Simulation summary

Mg2Sn3O5 (space group R3m) was studied in PBEsol, where its volume per atom equals 15 Å³ per atom. Within GFN1-xTB (tight binding), NbSi5C6 (space group P3m1) is found to have a volume per atom of 12 Å³ per atom. β-InSe ((0001) biaxial strain, ε = +1.6%) was studied in MACE-MPA-0+D3(BJ) (machine-learned potential), where its volume per atom equals 31 Å³ per atom. Within PBE, TiMo (space group Cmmm) (+2% [001] uniaxial strain) is found to have a volume per atom of 16 Å³ per atom. Li2TaVSe6 (space group R3) was studied in PET-OMAD-S (machine-learned potential), where its volume per atom equals 20 Å³ per atom. In the lab, unstrained Mo2SbS2 (P21/m) shows a volume of 18.68 Å³/atom (diffraction). Mo2SbS2 (space group P21/m) (-3% biaxial strain in the (001) plane) was studied in PBE, where its volume per atom equals 19 Å³ per atom. Within PBE, double perovskite Cs2AgGaBr6 is found to have a volume per atom of 33 Å³ per atom. Within PET-OMat-S (machine-learned potential), NaH2OCl (space group Cmcm) (under 3 GPa) is found to have a volume per atom of 13 Å³ per atom.